{"formula": "Hf2Ni3Si", "sg": "P6_3/mmc, No. 194", "xc": "the learned potential PET-OMATPES, at its own relaxed structure and not DFT's", "MLIP-relaxed volume [Å³ per atom]": 13.63, "MLFF-predicted E_form after MLFF relaxation [eV per atom]": -0.664, "ΔE_MLIP vs. competing phases (all phases MLIP-relaxed) [meV/atom]": 46}
{"formula": "CeRuCu", "sg": "Cmcm", "xc": "the learned potential PET-OMATPES, at its own relaxed structure and not DFT's", "MLIP-relaxed volume [Å³ per atom]": 17.96, "MLFF-predicted E_form after MLFF relaxation [eV per atom]": -0.253, "ΔE_MLIP vs. competing phases (all phases MLIP-relaxed) [meV/atom]": 43}
{"formula": "Pa2Co5B4", "sg": "Fmmm, No. 69", "xc": "the learned potential PET-OMATPES, at its own relaxed structure and not DFT's", "MLIP-relaxed volume [Å³ per atom]": 11.23, "MLFF-predicted E_form after MLFF relaxation [eV per atom]": -0.439, "ΔE_MLIP vs. competing phases (all phases MLIP-relaxed) [meV/atom]": 39}
{"formula": "MnRuAs", "sg": "P4/nmm", "xc": "the learned potential PET-OMATPES, at its own relaxed structure and not DFT's", "MLIP-relaxed volume [Å³ per atom]": 16.13, "MLFF-predicted E_form after MLFF relaxation [eV per atom]": -0.383, "ΔE_MLIP vs. competing phases (all phases MLIP-relaxed) [meV/atom]": 38, "experimental value": "MnRuAs (P-62m): volume 14.76 Å³/atom (diffraction)"}